intermetallic MnFe<sub>2</sub>Co (No. 47) by PBE -> density of states within about 0.4 eV of the Fermi level 0.986 states/eV per atom, spin polarisation near the Fermi level 40.01 %, largest spin moment on one atom 2.581 μB
ditungsten nitride (No. 166) by PBEsol -> density of states within about 0.4 eV of the Fermi level 0.544 states/eV per atom
potassium lanthanum hafnium oxide KLaHf<sub>2</sub>O<sub>6</sub> (No. 25) by optB88-vdW -> volume 14.0 Å³ per atom
BeBrCl (No. 55), 1:1 superlattice by HSE06@PBE -> computed band gap 6.87 eV
intermetallic MnCoPtNi (No. 99) by PBE -> computed band gap 0.00 eV
AsBiSe<sub>2</sub>Te, ultrathin sheet, bilayer, one layer rotated by 180°, Te directly above Se by LDA -> computed smallest direct gap 0.702 eV
indium(II) selenide, ultrathin sheet, 2L, θ = 180°, Se-over-hollow registry by r2SCAN -> ionization potential 5.88 eV
O<sub>8</sub>SiSnZr<sub>2</sub> (No. 119) by MACE-MPA-0 (machine-learned potential) -> shear modulus (Hill average) 62.81 GPa, Young's modulus (Hill average) 169.9 GPa, elastic constant C11 310.3 GPa, elastic constant C12 89.49 GPa, elastic constant C13 138.9 GPa, elastic constant C33 403.8 GPa
intermetallic Fe<sub>2</sub>Co<sub>3</sub>Ni<sub>3</sub> (No. 115) by PET-OMat-S (machine-learned potential) -> elastic constant C44 138.0 GPa
ordered W<sub>0.5</sub>Mo<sub>0.5</sub>Se<sub>2</sub> (No. 187) by GW (G0W0@PBEsol) -> computed band gap 1.15 eV [lab value: W0.5Mo0.5Se2 (monolayer, P63/mmc): optical gap 1.57 eV (monolayer, 300 K, photoluminescence)]
intermetallic MoNiCuAl (No. 47) by PBE -> volume 13.3 Å³ per atom
ordered AlAs<sub>0.5</sub>P<sub>0.5</sub> (No. 115), 2:2 superlattice by GLLB-SC -> computed band gap 2.59 eV
Be<sub>2</sub>GeNbSiY (No. 156), 1:1 superlattice by PET-OMAD-S (machine-learned potential) -> energy of formation -0.58 eV per atom
zirconium disulphide, ultrathin sheet by r2SCAN -> electron affinity 5.30 eV
Cu2AlInO4 (P3m1), 2 + 2 superlattice by PBE -> volume 12.7 Å³ per atom
SSeTlYb (No. 160) by PBEsol -> density of states within about 0.4 eV of the Fermi level 1.315 states/eV per atom
cadmium diarsenide (No. 98) by r2SCAN -> lattice constant a 8.052 Å, lattice constant c 4.711 Å, density 5.703 g/cm³, mean distance to the nearest neighbour 2.537 Å, mean distance from Cd to its 4 nearest neighbours 2.724 Å [lab value: a = 7.954, c = 4.678 Å (tetragonal, 300 K), density 5.88 g/cm³ (tetragonal)]
ordered Mo<sub>0.5</sub>W<sub>0.5</sub>O<sub>3</sub> (No. 166), 2:2 superlattice by PBE (remark: doubtful: the gap is so narrow that the bands may be inverted) -> hole mass (harmonic mean over directions) 1.740 m_e
intermetallic FeW (No. 221), 1:1 superlattice by RPBE -> density of states within about 0.4 eV of the Fermi level 0.918 states/eV per atom, spin polarisation near the Fermi level 44.62 %, largest spin moment on one atom 1.760 μB
indium aluminum gallium nitride In<sub>4</sub>AlGaN<sub>6</sub> (No. 6), 1:1 superlattice by PBEsol -> volume 13.9 Å³ per atom
2H-WSe2 (P63/mmc) by GLLB-SC -> mean electron mass 0.46 electron masses
Mo2TeSSe2 (R3m), 1 + 1 superlattice by r²SCAN+rVV10 -> hole mass (harmonic mean over directions) 0.912 m_e
MoSeTe, sheet, two layers, turned 180°, Te over Mo by HSE06@PBE (remark: doubtful) -> ionization potential 5.57 eV
BaHfO<sub>6</sub>SrZr (No. 166), 2:2 superlattice by PBEsol -> density 6.888 g/cm³, mean distance to the nearest neighbour 2.241 Å, lattice constant a 5.861 Å, lattice constant c 28.72 Å, mean distance from Hf to its 6 nearest neighbours 2.064 Å, mean distance from Zr to its 6 nearest neighbours 2.081 Å
Al<sub>2</sub>As<sub>3</sub>Ga<sub>2</sub>Sb (No. 156), 4:4 superlattice by PET-MAD-S 1.6 (machine-learned potential) -> volume 24.4 Å³ per atom
gallium nickel zinc antimonide GaNiZn<sub>2</sub>Sb<sub>2</sub> (No. 115), 1:1 superlattice by MACE-MPA-0 (machine-learned potential) -> volume 20.2 Å³ per atom
calcium dichloride (No. 225) by CHGNet 0.3.0 (machine-learned potential) -> volume 25.7 Å³ per atom [lab value: CaCl2 (Pnnm): volume 28.09 Å³/atom (diffraction)]
magnesium cadmium zinc telluride MgCdZn<sub>2</sub>Te<sub>4</sub> (No. 156), 2:2 superlattice by PBEsol -> energy of formation -0.48 eV per atom
S<sub>2</sub>SeTeZn<sub>4</sub> (No. 115), 1:1 superlattice by PBEsol -> density 5.030 g/cm³, mean distance to the nearest neighbour 2.391 Å, lattice constant a 3.971 Å, lattice constant c 11.14 Å, mean distance from Se to its 4 nearest neighbours 2.434 Å, mean distance from Te to its 4 nearest neighbours 2.569 Å
SnSe2, sheet by PBE+D3(BJ) -> energy of formation -0.28 eV per atom
Zr2SiGeO8 (I-4) by PBE (remark: doubtful) -> hole mass (harmonic mean over directions) 1.508 m_e
Cs2Ta2Se3S3 (P3m1), 2 + 2 superlattice by r2SCAN -> computed band gap 0.36 eV